* Al2InN3 [P-3m1]: PET-OMat-S (machine-learned potential) volume 10 Å³/atom
* Li5NCl2 [R-3m], -0.75% uniaxial strain along [1-100]: hybrid DFT (HSE06) calculated smallest direct gap 3.216 eV
* InGaSTe [Pm], +1.6% biaxial strain in the (001) plane: HSE06@PBE calculated smallest direct gap 1.480 eV
* Li2TaNbO6 (lithium tantalum niobium oxide) [P4/m]: mBJ calculated smallest direct gap 3.430 eV
* FeCo2Te4 (iron cobalt telluride) [C2/m], at 5 GPa: DFT (PBE) density of states within about 0.2 eV of the Fermi level 0.640 states/eV per atom, spin polarisation near the Fermi level -5.26 %, largest spin moment on one atom 0.747 μB
* Sn2PbSi5 (tin lead silicide) [P-42m]: SevenNet-0 (machine-learned potential) shear modulus (Hill average) 16.83 GPa, Young's modulus (Hill average) 45.97 GPa, elastic constant C11 79.24 GPa, elastic constant C12 48.87 GPa, elastic constant C13 47.25 GPa, elastic constant C33 69.48 GPa
* NiAuCu2In2 [P-6m2]: MS2 calculated band gap 0.0 eV
* WCrO6 [P4/mmm]: PET-OMat-S (machine-learned potential) shear modulus (Hill average) 98.55 GPa, Young's modulus (Hill average) 239.9 GPa, elastic constant C11 441.5 GPa, elastic constant C12 15.34 GPa, elastic constant C13 0.80 GPa, elastic constant C33 361.8 GPa
* intermetallic KTl2Bi [Fm-3m]: DFT (PBEsol) (remark: without LO-TO splitting) highest zone-center phonon frequency 122 cm-1
* Hf3ZrO8 (hafnium zirconium oxide) [P-1], P-1 order with 41% unlike pairs: DFT (r2SCAN) (remark: doubtful: it includes the strain energy of another functional's geometry) energy relative to the P1 order with 50% unlike pairs 0.288 meV/atom
* RuN (ruthenium nitride) [P-62m]: DFT (PBEsol) calculated band gap 0.0 eV
* Ta2WCo9 [R3m], +1.5% uniaxial strain along [11-20], other dimensions held: PET-OMat-S (machine-learned potential) energy relative to the unstrained cell 3.167 meV/atom, uniaxial stress, positive in tension 5.645 GPa
* Li2PdH4 (lithium palladium hydride) [I4/mmm]: DFT (PBEsol) (remark: without LO-TO splitting) highest zone-center phonon frequency 1902 cm-1
* ZrGeO4 [Pmn2_1], +1.5% biaxial strain in the (100) plane: AM05 hole mass (harmonic mean over directions) 1.859 m_e
* Pb2HfGeN4 [Cm], +2% uniaxial strain along [100]: HSE06@PBE calculated band gap 2.6 eV
* HfSn2S5Se [P3m1]: PBE+D3(BJ) volume 23 Å³/atom
* SnSiS2Se2, nanosheet, -1.2% biaxial strain in its plane: SCAN (remark: doubtful) electron affinity 5.4 eV
* antifluorite Na2Te: DFT (LDA) calculated smallest direct gap 1.822 eV
* CaTiO2S [P4/mmm]: DFT (PBE) (remark: doubtful) hole mass (harmonic mean over directions) 1.458 m_e
* monoclinic Cu2GeS3: DFT (PBEsol) (remark: doubtful: the gap is so narrow that the bands may be crossed or inverted) calculated band gap 0.1 eV; vs experiment: band gap 1.65 eV (powder, 295 K, quantum-efficiency edge)
* HfSnS4 (hafnium tin sulfide) [Cmmm]: r²SCAN+rVV10 density of states within about 0.2 eV of the Fermi level 0.040 states/eV per atom
* half-Heusler NiTiSb: DFT (PBEsol) lowest optical phonon at the zone centre (negative if imaginary) 214.0 cm⁻¹
* Cd3CuSn2O8 (cadmium copper tin oxide) [Pm]: DFT (PBEsol) largest spin moment on one atom 0.549 μB, density of states within about 0.4 eV of the Fermi level 0.090 states/eV per atom, spin polarisation near the Fermi level -26.31 %
* Ba2FeNiO6 (barium iron nickel oxide) [P4/mmm]: PET-OMat-S (machine-learned potential) lowest optical phonon at the zone centre (negative if imaginary) 95.54 cm⁻¹
* Zn2SSe [P-4m2], +1.6% biaxial strain in the (110) plane: revPBE+D3 energy relative to the unstrained cell 2.266 meV/atom, mean in-plane stress, positive in tension 0.958 GPa
* TaNbC2 (tantalum niobium carbide) [P-6m2], +2% uniaxial strain along [11-20]: DFT (LDA) density of states within about 0.2 eV of the Fermi level 0.447 states/eV per atom, mean Fermi velocity 5.925 10⁵ m/s
* Li6O2ClBr [P4/mmm], -2% biaxial strain in the (001) plane: DFT (r2SCAN) lattice constant a 3.824 Å, lattice constant c 7.923 Å, density 2.709 g/cm³, mean distance to the nearest neighbour 2.084 Å, shortest distance from Li to its first shell of neighbours 1.912 Å, longest distance from Li to its first shell of neighbours 2.024 Å
* Tl2O (thallium oxide), nanosheet, +3% biaxial strain in its plane: DFT (PBEsol) electron affinity 3.9 eV
* TiSn3S8 (titanium tin sulfide) [R-3m]: DFT (PBEsol) (remark: without LO-TO splitting) highest zone-center phonon frequency 331 cm-1
* FeCoAl2As2 (iron cobalt aluminum arsenide) [R-3m], -1% biaxial strain in the (11-20) plane: MACE-MPA-0 (machine-learned potential) energy relative to the unstrained cell 1.214 meV/atom, mean in-plane stress, positive in tension -1.326 GPa
* GeSi2C3 [P6_3mc], -2.4% biaxial strain in the (11-20) plane: HSEsol calculated smallest direct gap 4.168 eV
* Ba3HfTi2O9 (barium hafnium titanium oxide) [P4/mmm]: rSCAN (remark: doubtful: it includes the strain energy of another functional's geometry) formation energy -3.5 eV/atom